First-principles data

When Au1 Ge4 La2 Zn3 (P-4m2) is calculated with r²SCAN, the principal EFG component Vzz at the La site is 1.85 ×10²¹ V/m², the η of the EFG at La is 0.82, the magnitude of CQ(La) is 9.23 MHz and the highest ν_NQR(La) is 1.84 MHz.
We ran r²SCAN on Mn1 P1 S1 (P2_1/c) and found that its maximum local spin magnetic moment μ_spin within a sphere is 2.15 μB.
When SrMgAg (Pnma) is calculated with r²SCAN, the L* value is 89, the CIELAB red-green coordinate a* is -1, the b* is 1 and the chroma C* is 1.
When O11 Pb2 Te3 U1 (P2_1/c) is calculated with r²SCAN, the volume is 16.3 Å³ per atom. As measured, it has a volume of 15.95 Å³/atom (diffraction).